Calculated properties

HSE06@PBE gives γ-trisilicon tetranitride (shear strain of +5.4% between the [001] and [110] directions) a theoretical bandgap of 3.95 eV. Experimentally, unstrained Si3N4 (cubic spinel, Fd-3m) has a band gap of 4.8 eV (powder, soft X-ray absorption and emission spectroscopy).